Within GGA-PBEsol, γ-TiAl (biaxial ε_∥ = +3%, (001) plane) (remark: without LO-TO splitting) is found to have a highest optical phonon frequency at Γ of 308 cm⁻¹. GaAl2N3 (P3m1) was studied in GGA-PBE, where its CBM effective mass equals 0.24 m₀. Within GGA-PBE, 3C-SiC (F-43m) (biaxial ε_∥ = +0.5%, (001) plane) is found to have a volume per atom of 10.6 Å³ per atom. In experiments on unstrained SiC (F-43m), the volume is 10.35 Å³/atom (diffraction). W (biaxial ε_∥ = -1%, (111) plane) was studied in r2SCAN meta-GGA, where its electronic density of states near the Fermi level (within about 0.2 eV) equals 0.395 states/eV per atom, its Fermi-surface average of v_F equals 8.600 10⁵ m/s, its Drude ħω_p (rms average over x, y and z) equals 7.586 eV, its in-plane Drude plasma frequency equals 7.599 eV, its Drude plasma frequency for light polarized along c equals 7.560 eV and its (ρλ)_avg over directions equals 8.808 10⁻¹⁶ Ω m². Measurements on W (Im-3m) find a product of resistivity and mean free path of 10.1 10⁻¹⁶ Ω m² (film, by Fuchs' model, Fuchs-Sondheimer fit of resistivity against thickness). Measurements on unstrained W (Im-3m) find a plasma energy of 7 eV (infrared surface-wave interferometry), a plasma energy of 6.4 eV and a plasma energy of 6.2 eV (295 K, Drude fit). ZnTe was studied in PET-OMat-S (machine-learned potential), where its volume per atom equals 29.5 Å³ per atom. Experimentally, it has a volume of 28.08 Å³/atom (diffraction). Within DFT-LDA, B1 PbSe (biaxial ε_∥ = +2.25%, (001) plane) is found to have a calculated energy band gap of 0.26 eV. Experimentally, unstrained PbSe (cubic, Fm-3m) has a band gap of 0.27 eV (300 K). Within GGA-PBEsol, hcp Re is found to have a K_0 of 401 GPa. When Re (P63/mmc) is measured, the bulk modulus is 370 GPa. calcite-type InBO3 (R-3c) was studied in GGA-PBEsol, where its K_0 equals 167 GPa. Experiment gives it a bulk modulus of 158 GPa (synchrotron powder XRD in a diamond anvil cell at room temperature). L12 Ni3Ge (Pm-3m) (on the lattice of Ni3Si) was studied in DFT-LDA (remark: doubtful: the average over energy may be far from the value at the Fermi level itself, and can even change the other way), where its electronic density of states near the Fermi level (within about 0.2 eV) equals 0.514 states/eV per atom and its Fermi-surface average of v_F equals 1.574 10⁵ m/s. LaVBN (P4/nmm) was studied in PET-OMat-S (machine-learned potential), where its heat of formation equals -0.82 eV per atom. antifluorite Li2S was studied in PBEsol on HSE06 bands+SOC, where its isotropic average of the electron mobility at room temperature equals 130.8 cm²/(V s), its μ_n (∥ strain plane, avg., 300 K) equals 130.8 cm²/(V s) and its μ_e,⊥(300 K) along the strain-plane normal equals 130.8 cm²/(V s). NaInO2 (R-3m) (+1% uniaxial strain along [0001]) was studied in PBE0@PBE, where its calculated direct band gap equals 4.238 eV. Measurements on unstrained NaInO2 (R-3m) find a band gap of 3.9 eV (powder). cubic ZnS (external pressure of 3 GPa) was studied in GLLB-SC, where its CBM effective mass equals 0.21 m₀. As measured, ZnS (zincblende, F-43m) at ambient pressure has an electron mass of 0.34 m_e (average mass at zone centre). ordered Sc0.5Al0.5N (P-4m2) (ε_biax = +1.5% in the (100) plane, all other strains zero) was studied in GGA-PBE, where its hole conductivity effective mass (directional harmonic mean) equals 1.979 m₀, its E_strain equals 6.619 meV per atom and its average in-plane stress (tensile positive) equals 5.428 GPa. Within GGA-PBEsol, cubic KTaO3 (external pressure of 5 GPa) (remark: doubtful) is found to have an average lattice thermal conductivity at room temperature of 18.00 W m⁻¹ K⁻¹ and an orientation-averaged phonon thermal conductivity at room temperature for isotopically pure material of 18.12 W m⁻¹ K⁻¹. Experimentally, KTaO3 (Pm-3m) at ambient pressure has a thermal conductivity of 13.1 W/(m K) (300 K). Within GGA-PBEsol, IrCuGa2 (P4/mmm) is found to have an electronic density of states near the Fermi level (within about 0.2 eV) of 0.372 states/eV per atom, a Fermi-surface average of v_F of 4.465 10⁵ m/s, a Drude ħω_p (rms average over x, y and z) of 4.808 eV, an in-plane Drude plasma frequency of 4.388 eV, a Drude plasma frequency for light polarized along c of 5.554 eV and a (ρλ)_avg over directions of 13.78 10⁻¹⁶ Ω m².